Simulation summary

monoclinic Bi3 Sb1 Se3 Te3 in Pm, nanosheet, 2 ML by LDA (remark: doubtful) => ionisation energy 5.5 eV
orthorhombic Cd1 O4 Sn3 in Amm2, nanosheet, number of layers: 1 by r²SCAN (remark: doubtful) => EA 3.7 eV
orthorhombic ordered PtIn1.5Al0.5 in Cmmm by PBEsol => formation energy per atom -0.5 eV/atom
HfGeO4 in Cmmm, N substituting for O (next to 1 Ge and 2 Hf), 12.5% N by RPBE => total magnetic moment per cell 1 Bohr magnetons, maximum atom-resolved spin moment 0.274 Bohr magnetons
ordered W0.5Mo0.5S2, nanosheet by HSE06 => ionisation energy 6.2 eV
rhombohedral Sb3 Sc1 Se1 Te2(11-20) surface in R3m, d_slab = 10.4 Å by MACE-MPA-0 (machine-learned potential) => specific surface energy 0.1 J m-2
rhombohedral ordered Ga0.5Al1.5O3 in R3 by r2SCAN+D3(BJ) => calculated largest energy gap near the Fermi level 5.648 eV, calculated HOMO-LUMO energy gap ΔEHL 5.648 eV; vs lab value: Ga0.5Al1.5O3 (alloy, R-3c): band gap 7.88 eV (film, XPS energy-loss onset)
monoclinic ordered Sn0.2Ge0.8Se0.4Te0.6 in Cm, neutral Ge-on-Se antisite defect (site 2 of 2), 30-atom supercell, elemental reference states by SevenNet-0 (machine-learned potential) => defect formation enthalpy ΔHf 1.1 eV
Hf2CN in P-3m1, Ti substituting for Hf, 1 in 18 by MACE-MPA-0 (machine-learned potential) => ΔE_sub 0.5 eV
ZnTi4As4Se in I4/mmm, (001) surface, 5.1 Å film by PBEsol => density of electronic states g(E) within roughly 0.2 eV on either side of the Fermi level 1.063 states/eV per atom
orthorhombic C3 Ta2 Ti1(001) surface in Immm, d_slab = 18.7 Å by LDA => vacuum work function 4.3 eV
rhombohedral Al1 Ga1 O3 in R3c by r²SCAN => modulus of rigidity (Hill average) 132.5 GPa, modulus of elasticity (Hill average) 336.6 GPa, elastic constant C11 456.6 GPa, elastic constant C12 177.1 GPa, elastic constant C13 127.1 GPa, elastic constant C33 427.3 GPa